DFT results

crystal, space group, case, method, result, expt.
TiSi2GeO8, P-1, constrained to the SnSi2GeO8 lattice, GW (G0W0 from PBE), calculated bandgap 3.56 eV, -
beta-Mo2N, -, -, SCAN, density of states within about 0.2 eV of the Fermi energy 0.623 states/eV per atom, -
CuScAsCl, R3m, -, LDA, total magnetic moment per atom 0.00 μB per atom, -
V6NiSi (vanadium nickel silicide), Pm-3, -, GGA-PBE, density of states within about 0.2 eV of the Fermi energy 1.572 states/eV per atom; spin polarization near E_F 14.44 %; largest local magnetic moment (spin contribution) 0.229 μB, -
TiTaCo6 intermetallic, P4/mmm, "+3% uniaxial deformation along [100], cell otherwise fixed", SevenNet-0 (machine-learned potential), energy relative to the unstrained structure 7.381 meV atom⁻¹; longitudinal stress in uniaxial tension (+) or compression (−) 6.396 GPa, -
CuBiH4 (copper bismuth hydride), Cmmm, under 4 GPa pressure, r²SCAN, calculated bandgap 0.00 eV, -
LaLuAl2O6 (lanthanum lutetium aluminum oxide), I-42m, under 6 GPa pressure, GGA-PBE, calculated E_g (direct) 3.978 eV, -
Mg2HgZnO4, P4/mmm, +1.5% biaxial strain in the (100) plane, r²SCAN, cell length c 4.533 angstrom; density ρ 6.932 g cm⁻³; average nearest-neighbor distance 2.200 angstrom; min. Mg–1NN distance 2.200 angstrom; distance from magnesium to the furthest atom in its first coordination sphere 2.274 angstrom; ε_⊥ (normal to the (100) plane) -1.810 %, -
NiSi2 (nickel silicide), Fm-3m, -, GGA-PBE, volume per atom 13.4 Å3/atom, volume = 13.17 Å³/atom (diffraction)
TbO2, Fm-3m, on the lattice of PrO2, GGA-PBE, largest local magnetic moment (spin contribution) 6.022 μB, -
GaP (gallium phosphide), R-3m, -, MACE-MPA-0 (machine-learned potential), Voigt–Reuss–Hill shear modulus 40.45 GPa; E_VRH 104.6 GPa; energy difference ΔE with respect to the zincblende phase 125.2 meV atom⁻¹; Poisson's ratio (Hill) 0.293; empirically predicted hardness H_V 6.108 GPa; longitudinal wave velocity of the polycrystalline aggregate 5.842 km s⁻¹, "GaP (F-43m): shear modulus = 56.5 GPa, Young's modulus = 142 GPa, longitudinal speed of sound = 6.32 km/s (298 K); GaP (zincblende, F-43m): Poisson's ratio = 0.307, Knoop hardness = 964 kgf/mm²"
CuAgAl, Pmmm, -, GGA-PBEsol, volume per atom 17.5 Å3/atom, -